DFT results

| formula | space group | system | expt. | method | result |
|---|---|---|---|---|---|
| Ti₃VCN₃ | Amm2 | - | - | GGA-PBE | lattice constant a 2.989 Å; lattice constant b 8.483 Å; lattice constant c 5.988 Å; density 5.437 g/cm³; mean distance to the nearest neighbour 2.098 Å |
| tetragonal BaNi₂As₂ | I4/mmm | +1.2% uniaxial strain along [110] | unstrained BaNi2As2 (I4/mmm): a = 4.112, c = 11.54 Å | GGA-PBEsol | lattice constant a 4.086 Å; lattice constant c 11.58 Å; density 6.948 g/cm³; mean distance to the nearest neighbour 2.541 Å; shortest distance from Ni to its first shell of neighbours 2.334 Å; longest distance from Ni to its first shell of neighbours 2.334 Å |
| In₇AlN₈ | Pm | -1% biaxial strain in the (001) plane | - | r²SCAN | lattice constant a 5.998 Å; lattice constant b 3.451 Å; lattice constant c 11.38 Å; density 6.644 g/cm³; mean distance to the nearest neighbour 2.079 Å; shortest distance from In to its first shell of neighbours 2.120 Å |
| VNb₂TaO₈ | P2/m | -1% biaxial strain in the (100) plane | - | GGA-PBE | lattice constant a 4.893 Å; lattice constant c 9.593 Å; density 6.505 g/cm³; mean distance to the nearest neighbour 1.973 Å; strain normal to the (100) plane 1.168 % |
| SnGeSi₁₄ | P4̄m2 | - | - | r²SCAN | lattice constant a 7.813 Å; lattice constant c 5.512 Å; density 2.884 g/cm³; mean distance to the nearest neighbour 2.374 Å |
| Au4InBi | R3 | -3% biaxial strain in the (0001) plane | - | GGA-PBEsol | lattice constant a 5.394 Å; lattice constant c 14.16 Å; density 15.52 g/cm³; mean distance to the nearest neighbour 2.840 Å; shortest distance from Au to its first shell of neighbours 2.776 Å; longest distance from Au to its first shell of neighbours 3.591 Å |
| Ba2ZrTiO6 | P4/mmm | +1.2% biaxial strain in the (001) plane | - | GGA-PBEsol | lattice constant a 5.833 Å; lattice constant c 4.083 Å; density 6.092 g/cm³; mean distance to the nearest neighbour 2.192 Å; shortest distance from Zr to its first shell of neighbours 2.042 Å; longest distance from Zr to its first shell of neighbours 2.126 Å |
| Nb₅C₂N₃ | R3̄m | - | - | GGA-PBE | lattice constant a 3.138 Å; lattice constant c 38.82 Å; density 7.982 g/cm³; mean distance to the nearest neighbour 2.206 Å |
| Ag₁₂Sn₃Sb | Pmm2 | +0.5% uniaxial strain along [100] | - | GGA-PBEsol | lattice constant a 4.777 Å; lattice constant b 5.958 Å; lattice constant c 10.28 Å; density 10.06 g/cm³; mean distance to the nearest neighbour 2.920 Å; shortest distance from Sb to its first shell of neighbours 2.956 Å |
| ZrMoRu₂N₂ | P4mm | at 8 GPa | - | DFT-LDA | lattice constant a 2.940 Å; lattice constant c 8.286 Å; density 9.678 g/cm³; mean distance to the nearest neighbour 2.043 Å; change in volume -2.919 % |
| Nd2MnIr3Si4 | P-4m2 | - | - | GGA-PBE | lattice constant a 4.094 Å; lattice constant c 10.21 Å |
| wurtzite BeO | P6₃mc | +0.5% biaxial strain in the (0001) plane | unstrained BeO (alpha, hexagonal, P63mc): density = 3 g/cm³; unstrained BeO (wurtzite, P63mc): a = 2.69, c = 4.39 Å (293 K) | GGA-PBEsol | lattice constant a 2.710 Å; lattice constant c 4.369 Å; density 2.990 g/cm³; mean distance to the nearest neighbour 1.652 Å; shortest distance from Be to its first shell of neighbours 1.652 Å; longest distance from Be to its first shell of neighbours 1.654 Å |